Sr5Nb5O17 (Pnnm): calculated and measured properties

Volume
- calculated, r2SCAN meta-GGA: 13.74 Å³/atom
- calculated, HSE06 hybrid DFT: 13.7 Å³/atom
- expt.: 13.62 Å³/atom (295 K, diffraction)